black orthorhombic CsPbI$_{3}$, (001) plane strained biaxially by -0.5%; MACE-MPA-0 (machine-learned potential) (remark: without LO-TO splitting); highest Γ-point phonon frequency: 125 cm-1
SiSSe (space group C2/m), -4.5% biaxial strain in the (001) plane; SevenNet-0+D3(BJ) (machine-learned potential) (remark: without LO-TO splitting); highest Γ-point phonon frequency: 590 cm-1
intermetallic ZrAl$_{2}$ (space group P6/mmm); DFT-r2SCAN (remark: without LO-TO splitting); highest Γ-point phonon frequency: 414 cm-1
scandium oxide Sc$_{2}$O (space group P4/nmm); DFT-PBEsol (remark: without LO-TO splitting); highest Γ-point phonon frequency: 427 cm-1
In$_{3}$Al$_{2}$N$_{2}$P$_{3}$ (space group R3m), uniaxially strained by +1.2% along [1-100]; DFT-PBEsol (remark: without LO-TO splitting); highest Γ-point phonon frequency: 682 cm-1
rubidium potassium thallium iodide Rb$_{2}$KTlI$_{4}$ (space group P2/m); PET-OMat-S (machine-learned potential) (remark: without LO-TO splitting); highest Γ-point phonon frequency: 97 cm-1
indium tungsten nitride InWN$_{3}$ (space group R3c), keeping the YWN$_{3}$ lattice; DFT-r2SCAN (remark: without LO-TO splitting); highest Γ-point phonon frequency: 922 cm-1
tetragonal GeP; PET-OMAD-S (machine-learned potential) (remark: without LO-TO splitting); highest Γ-point phonon frequency: 327 cm-1; vs experiment: GeP (C2/m): highest zone-centre phonon = 375 cm⁻¹ (single crystal, polarised Raman)